DFT results

monoclinic ScSb2Se4Br (space group C2/m) by r²SCAN -> density 5.142 g/cm³, mean distance to the nearest neighbour 2.775 Å, lattice constant a 13.31 Å, lattice constant b 3.890 Å, lattice constant c 9.881 Å, β of the conventional cell 120.3 °
rhombohedral GaInSSe2 (space group R3m) by r2SCAN+D3(BJ) -> lowest optical phonon at the zone centre (negative if imaginary) 36.19 cm⁻¹
Na2TlPSe4 (space group I-42m), at 6 GPa by HSE12s (remark: without LO-TO splitting) -> highest zone-center phonon 463 cm⁻¹
tetragonal TaLuO4 (space group I-4m2) by SCAN -> formation energy -3.46 eV per atom
monoclinic BiMg2Ca4AsSb2 (space group Pm) by PET-MAD-S 1.6 (machine-learned potential) -> shear modulus (Hill average) 24.18 GPa, Young's modulus (Hill average) 59.90 GPa, Poisson's ratio (Hill average) 0.239, longitudinal speed of sound in a polycrystal 4.072 km/s, transverse speed of sound in a polycrystal 2.385 km/s, elastic Debye temperature 257.0 K
HfSiC2 (space group P63mc) by GGA-PBEsol (remark: doubtful) -> electron effective mass 0.32 electron masses
cubic Cu3AsSe4 (space group P-43m), at a pressure of 1.5 GPa by GGA-PBEsol (remark: without LO-TO splitting) -> highest zone-center phonon 228 cm⁻¹
trigonal ordered Zr0.5Ti1.5NS (space group P3m1) by GGA-PBEsol -> bulk modulus 196 GPa
tetragonal AuZnSr4 (space group P4/mmm) by r²SCAN -> volume 38.2 Å³ per atom
Al5P4As (space group I-4), at 0.5 GPa by GGA-PBEsol -> volume 20.9 Å³ per atom
tetragonal NbLaO4 (space group I41/a) by HSE -> calculated smallest direct gap 5.853 eV; vs expt.: NbLaO4 (monoclinic fergusonite, C2/c): band gap 4.35 eV (powder, UV-vis diffuse reflectance)
tetragonal Al4Ga2ZnLa (space group P4/mmm) by r²SCAN -> density 4.861 g/cm³, mean distance to the nearest neighbour 2.654 Å, lattice constant a 4.433 Å, lattice constant c 7.852 Å, mean distance from the Zn site to its 8 nearest neighbours 2.593 Å
cubic Al3Ti, strained +1.5% in shear between [110] and [001] by HSEsol (remark: without LO-TO splitting) -> highest zone-center phonon 365 cm⁻¹
Ti2IrSi2 (space group Immm) by HSE -> density of states within about 0.2 eV of the Fermi level 0.571 states/eV per atom
tetragonal SnGaCa2 (space group P4/mmm) by GGA-PBEsol -> formation energy -0.56 eV per atom
monoclinic Si2S3O (space group C2) by r2SCAN+D3(BJ)-ATM -> static dielectric constant 6.4
orthorhombic Ti2ZrWN4 (space group Pmm2) by SevenNet-l3i5 (machine-learned potential) -> lowest optical phonon at the zone centre (negative if imaginary) 20.65 cm⁻¹
tetragonal KN3 (space group I4/mcm) by r2SCAN+D3(BJ) -> volume 15.9 Å³ per atom; vs expt.: volume 16.62 Å³/atom (diffraction)
monoclinic VCa2AsO7 (space group Cm) by mBEEF (remark: doubtful: the cell isn't fully relaxed) -> calculated smallest direct gap 4.024 eV
SiGe7 (space group P-4m2), at 8 GPa by PET-MAD-S 1.6 (machine-learned potential) (remark: without LO-TO splitting) -> highest zone-center phonon 435 cm⁻¹
TiBr3 (space group R-3) by PBEsol+SOC -> density of states within about 0.4 eV of the Fermi level 0.802 states/eV per atom, largest spin moment on one atom 0.863 μB, largest orbital moment on one atom, in size 0.030 μB
orthorhombic GaInTe3 (space group Cmc21) by r2SCAN+D3(BJ) -> formation energy -0.38 eV per atom
tetragonal Al3AsSb2 (space group I-4m2), biaxial ε∥ = -2.4%, (001) plane by PBEsol on HSE06 bands + SOC -> electron mobility at 300 K (mean over directions) 405.1 cm²/(V s), electron mobility at 300 K (in the strained plane, on average) 347.5 cm²/(V s), electron mobility at 300 K (normal to the strained plane) 520.4 cm²/(V s), hole mobility at 300 K (mean over directions) 1182 cm²/(V s), hole mobility at 300 K (in the strained plane, on average) 1393 cm²/(V s), hole mobility at 300 K (normal to the strained plane) 758.8 cm²/(V s)
tetragonal Sn2NiOsNb2 (space group I-42d) by r²SCAN -> lowest optical phonon at the zone centre (negative if imaginary) 91.67 cm⁻¹